1. Nb2C (space group Pnma): r²SCAN shear modulus 126.8 GPa, Young's modulus 323 GPa
2. hexagonal Ag3Ni2O4 (space group No. 194): r²SCAN density 8.03 g/cm³, energy above competing phases 24 meV/atom, cohesive energy 3.95 eV/atom, states at Fermi level 0.43 per eV per atom
3. rhombohedral dicopper trioxide (space group No. 167): r²SCAN largest atomic moment 0.83 μB, magnetisation 0.00 T, lead of parallel spins over the best other order -133 meV per magnetic atom
4. Li2BeF4 (space group Fd-3m): HSE06 calculated band gap 11.39 eV
5. tetragonal LaBiO2I2 (space group No. 99): r²SCAN+rVV10 volume 25.5 Å³/atom
6. tetragonal Pt6Sb (space group No. 123): r²SCAN formation energy -0.14 eV/atom
7. monoclinic Rb2CuVCl6 (space group No. 12): r²SCAN+rVV10 largest atomic moment 1.82 μB, magnetisation 0.00 T
8. orthorhombic CeWFeB6 (space group No. 44): r²SCAN shear modulus 180 GPa, Young's modulus 427 GPa
9. cubic Ca6PbBiO2 (space group No. 225): r²SCAN volume 22.7 Å³/atom
10. monoclinic PbSeS12 (space group No. 8): PBE density 2.36 g/cm³, energy above competing phases 100 meV/atom, cohesive energy 3.00 eV/atom
11. rhombohedral Ru4Si3Te (space group No. 146), spin-unpolarized: r²SCAN shear modulus 23 GPa, Young's modulus 64 GPa
12. α-bismuth(III) oxide: r²SCAN+U net magnetic moment 0.00 μB/atom
13. tetragonal Cs2CoF4 (space group No. 139): r²SCAN largest atomic moment 2.51 μB, magnetisation 0.00 T, lead of parallel spins over the best other order -89 meV per magnetic atom
14. cubic potassium hexachlorotungstate(IV) (space group No. 225): PBE formation energy -1.40 eV/atom; vs experimental value: formation enthalpy = -1380 kJ/mol (single crystal, 298 K)
15. CsNb3S6 (space group P-62m): r²SCAN+rVV10 formation energy -1.41 eV/atom
16. MgIn2Se4 (space group P21/m): HSE06 calculated band gap 1.82 eV
17. CrU2N3 (space group Immm): r²SCAN volume 13.0 Å³/atom
18. LiOH·3H2O (space group Cc): r²SCAN+D4 formation energy -1.20 eV/atom
19. trigonal LiMn2F6 (space group No. 150): r²SCAN+U density 3.76 g/cm³, energy above competing phases 7 meV/atom
20. trigonal Ni2Al (space group No. 164): r²SCAN volume 11.2 Å³/atom
21. monoclinic W4IrB4 (space group No. 12): r²SCAN formation energy -0.33 eV/atom
22. TaSi2 (space group I4/mmm): r²SCAN shear modulus 154 GPa, Young's modulus 364 GPa; vs experimental value: TaSi2 (P6222): Young's modulus = 357 GPa; TaSi2 (P6422): shear modulus = 151 GPa (295 K, resonant ultrasound spectroscopy)
23. orthorhombic Ba3In2Sn2 (space group No. 71): the RPA on formation and cohesion (on PBEsol's orbitals) (remark: from fcc In and white Sn) formation energy by the RPA -0.67 eV per atom
24. trigonal SrGeTeO6 (space group No. 149): PBE net magnetic moment 0.00 μB/atom
25. tetragonal BaMnCoP2 (space group No. 123): r²SCAN (remark: the magnetic order is undecided) net magnetic moment 0.00 μB/atom
26. cubic sodium magnesium fluoride: HSE06 net magnetic moment 0.00 μB/atom
27. tetragonal CsCl5 (space group No. 139): r²SCAN electronic permittivity by r2SCAN 4.60
28. Na2TiF6 (space group P-31m): PBEsol, harmonic lowest optical phonon at Γ (negative if imaginary) by PBEsol 47 cm⁻¹, highest phonon at Γ without the LO shift by PBEsol 590 cm⁻¹, lowest phonon among the waves that double the cell (negative if imaginary) by PBEsol 66 cm⁻¹, most imaginary phonon (negative, or 0 if there is none) by PBEsol 0 cm⁻¹, top of the phonon spectrum by PBEsol 661 cm⁻¹, mean phonon frequency by PBEsol 267 cm⁻¹
29. L12 Pt3Zn: r²SCAN bulk modulus 236 GPa
30. tetragonal VMnSb4 (space group No. 97): r²SCAN formation energy -0.03 eV/atom
31. KBe2H5 (space group P321): HSE06 calculated least direct gap 6.89 eV
32. monoclinic TlAgS (space group No. 11): HSE06 calculated band gap 1.03 eV